We ran CHGNet 0.3.0 (machine-learned potential) on δ-tungsten mononitride (-1.5% biaxial strain in the (11-20) plane) (remark: without LO-TO splitting) and found that its ω_max(Γ) is 320 cm⁻¹.
We ran MACE-MPA-0 (machine-learned potential) on AgNb in Cmmm, No. 65 (on the lattice of MoAg) and found that its compression modulus is 216 GPa.
When SiSn3Se8 in Cmmm, No. 65 (at 1 GPa) is calculated with rVV10 (remark: doubtful), the density of states within about 0.4 eV of the Fermi energy is 0.447 states/eV per atom.
We ran GFN1-xTB (tight binding) on AlGa3O6 in Cm, No. 8 (+1% biaxial strain in the (100) plane) and found that its mean atomic volume is 11.2 Å3/atom.
When tetragonal barium metatitanate in P4mm, No. 99 (-1.5% biaxial strain in the (100) plane) is calculated with SevenNet-0 (machine-learned potential), the minimum optical phonon frequency ω_min at the Γ point (imaginary modes negative) is -164.6 cm⁻¹.
We ran PET-OMat-S (machine-learned potential) on Bi2AlSc in R3m, No. 160 and found that its compression modulus is 35 GPa.
We ran GGA-PBE on tetragonal lead(II) titanate (at 4 GPa) and found that its lattice parameter a is 3.896 angstrom, its crystal density is 7.927 g/cm3, its average nearest-neighbor distance is 2.010 angstrom, its minimum first-shell distance around Ti is 1.783 angstrom, its distance from Ti to its farthest first-shell neighbor is 1.783 angstrom and its volume change is -9.650 %. When PbTiO3 (tetragonal perovskite, P4mm) at ambient pressure is measured, a = 3.905 Å (293 K). When PbTiO3 (tetragonal, P4mm) at ambient pressure is measured, the density is 7.999 g/cm³ (single crystal).
When NbZrSr2O6 in P4/mmm, No. 123 is calculated with WC (remark: doubtful: it includes the strain energy of another functional's geometry), the ΔE_f is -3.23 eV per atom.
When CaCu5-type LaNi5 in P6/mmm (-1% biaxial strain in the (0001) plane) is calculated with LDA, the net spin moment is 0.21 Bohr magnetons per atom.
When AlGaN2 in P3m1, No. 156 (-1% biaxial strain in the (11-20) plane) is calculated with HSE06@PBE, the calculated electronic band gap is 4.31 eV.
When BiNiEr in F-43m, No. 216 (on the lattice of ScNiBi) is calculated with GGA-PBEsol, the mean Fermi speed is 0.991 10⁵ m/s and the maximum site-projected spin moment is 2.632 Bohr magnetons.
We ran r²SCAN on hexagonal cesium trichlorochromate(II) in P63/mmc, No. 194 (no spin) and found that its density of states within about 0.2 eV of the Fermi energy is 1.770 states/eV per atom.
When InB5P6 in Amm2, No. 38 is calculated with PBE+D3(BJ), the mean atomic volume is 16.8 Å3/atom.
When Ga4Sb3P in P-43m, No. 215 is calculated with PET-OMAD-S (machine-learned potential), the Vickers hardness predicted by an empirical model is 4.531 GPa, the polycrystalline longitudinal sound velocity is 4.196 km/s, the polycrystalline transverse sound velocity is 2.367 km/s and the Debye temperature from elastic wave velocities is 264.0 K.
When Ruddlesden-Popper Sr2HfO4 in I4/mmm (at 4 GPa) is calculated with LDA, the mean atomic volume is 14.2 Å3/atom.
When Sr2AlNbO6 in P4/mmm is calculated with HSE06@PBE, the calculated electronic band gap is 2.54 eV.
When Al2Hf5C3 in R-3m, No. 166 (-1.2% biaxial strain in the (0001) plane) is calculated with GGA-PBE, the out-of-plane strain normal to (0001) is 0.620 %.
When ScLu4LiS8 in F-43m, No. 216 (on the lattice of LiLu4AlS8) is calculated with LAK, the electron effective mass is 0.58 m_0.
When wolframite-type magnesium wolframate in P2/c, No. 13 (+1.6% biaxial strain in the (100) plane) is calculated with r²SCAN, the mean atomic volume is 11.1 Å3/atom. Experimentally, unstrained MgWO4 (P2/c) has a volume of 10.98 Å³/atom (diffraction).
When Al2In3Sb5 in I-4m2, No. 119 is calculated with GGA-PBEsol, the mean atomic volume is 32.4 Å3/atom.
When yttrium sesquioxide (Y2O3) in R-3c, No. 167 (-2.4% biaxial strain in the (11-20) plane) is calculated with PET-OMat-S (machine-learned potential), the strain energy is 12.18 meV per atom and the mean in-plane stress (negative in compression) is -5.651 GPa.
We ran PBE+D3 on MgAlCH in P4/mmm and found that its minimum optical phonon frequency ω_min at the Γ point (imaginary modes negative) is 185.5 cm⁻¹.
We ran GGA-PBEsol on CdZn7O8 in Amm2 (on the lattice of MgZn7O8) and found that its hole effective mass m_h* harmonically averaged over directions is 0.276 m_0.
We ran PET-OMAD-S (machine-learned potential) on Pb3SiS in P3m1, No. 156 (at 2 GPa) and found that its mean atomic volume is 25.9 Å3/atom.